With HSE06 hybrid DFT, we obtain for tetragonal Mg3BN3 (magnesium boron nitride) (P4/mmm, no. 123) a calculated widest gap in the density of states around E_F of 1.200 eV and a calculated energy separation between the highest filled and lowest empty states of 1.200 eV. With HSE06 hybrid DFT, we obtain for monoclinic GaIn2NaI4 (P2/m, no. 10) a calculated widest gap in the density of states around E_F of 1.583 eV and a calculated energy separation between the highest filled and lowest empty states of 1.583 eV. Calculations on a neutral La vacancy in BaLaAuTe3 (Cmcm) (36-atom cell) with r²SCAN+D3(BJ)-ATM yield a calculated widest gap in the density of states around E_F of 1.140 eV and a calculated energy separation between the highest filled and lowest empty states of 0.000 eV. With HSE06 hybrid DFT, we obtain for Cd substituting for Zn in ZnAu2F8 (P21/c) (1 in 4) a calculated widest gap in the density of states around E_F of 4.132 eV and a calculated energy separation between the highest filled and lowest empty states of 4.132 eV. Calculations on monoclinic CsHF (C2/m, no. 12) with HSE06 hybrid DFT yield a calculated widest gap in the density of states around E_F of 7.139 eV and a calculated energy separation between the highest filled and lowest empty states of 7.139 eV. Calculations on the neutral V_{Rb} defect (site 3 of 3) in monoclinic Cu2KRb3P2 (Pm, no. 6) (32 atoms per supercell) with DFT (PBEsol) yield a calculated widest gap in the density of states around E_F of 1.122 eV and a calculated energy separation between the highest filled and lowest empty states of 0.000 eV. With HSE06 hybrid DFT, we obtain for the neutral V_{N} defect in tetragonal NiCsC2N2Br (I4/mmm, no. 139) (28 atoms per supercell) a calculated widest gap in the density of states around E_F of 2.422 eV, a calculated energy separation between the highest filled and lowest empty states of 2.422 eV, a net μ_spin per cell of 5 μ_B and a maximum site-projected spin moment of 1.713 μ_B. Calculations on the neutral H_{i} defect in rhombohedral BiCd2YO6 (R3, no. 146) (30 atoms per supercell) with DD-r²SCANH yield a calculated widest gap in the density of states around E_F of 1.571 eV, a calculated energy separation between the highest filled and lowest empty states of 1.358 eV, a net μ_spin per cell of 1 μ_B and a maximum site-projected spin moment of 0.208 μ_B. Calculations on the Sb_{Mg} defect in monoclinic Mg2TeO5 (C2/c, no. 15) (1 in every 12 substituted) with HSE06 hybrid DFT yield a calculated widest gap in the density of states around E_F of 1.488 eV, a calculated energy separation between the highest filled and lowest empty states of 1.459 eV, a net μ_spin per cell of 1 μ_B and a maximum site-projected spin moment of 0.195 μ_B. Calculations on CsBeBr3 (Cmc21) with r2SCAN meta-GGA yield a calculated widest gap in the density of states around E_F of 5.307 eV and a calculated energy separation between the highest filled and lowest empty states of 5.307 eV. With DD-r²SCANH, we obtain for the neutral V_{O} defect in rhombohedral RuTiO3 (R-3, no. 148) (40 atoms per supercell) a calculated widest gap in the density of states around E_F of 1.109 eV and a calculated energy separation between the highest filled and lowest empty states of 1.109 eV. With r2SCAN meta-GGA, we obtain for the La_{Lu} defect in monoclinic LuVO4 (lutetium orthovanadate) (C2/c, no. 15) (1 in every 4 substituted) a calculated widest gap in the density of states around E_F of 3.011 eV and a calculated energy separation between the highest filled and lowest empty states of 3.011 eV. When undoped LuVO4 (I41/amd) is measured, the band gap is 3.87 eV (luminescence excitation spectra). With ωB97X, we obtain for MgZn7O8 (C2) a calculated widest gap in the density of states around E_F of 7.651 eV and a calculated energy separation between the highest filled and lowest empty states of 7.651 eV. With HSE06 hybrid DFT, we obtain for the F_{O} defect (next to 4 V) in cubic V2Si2O7 (Fd-3m, no. 227) (1 in every 28 substituted) (remark: doubtful: the run may have ended in a false, metastable or unconverged electronic or spin state) a calculated widest gap in the density of states around E_F of 2.879 eV and a calculated energy separation between the highest filled and lowest empty states of 0.000 eV. With HSE06 hybrid DFT, we obtain for monoclinic In7P4AsSb2 (Cm, no. 8) a calculated widest gap in the density of states around E_F of 0.383 eV and a calculated energy separation between the highest filled and lowest empty states of 0.383 eV. Calculations on the N_{O} defect (next to 3 Li and 3 Nb) in cation-ordered rocksalt lithium orthoniobate (1 in every 16 substituted) with PBEsol+SOC yield a calculated widest gap in the density of states around E_F of 2.693 eV and a calculated energy separation between the highest filled and lowest empty states of 0.394 eV.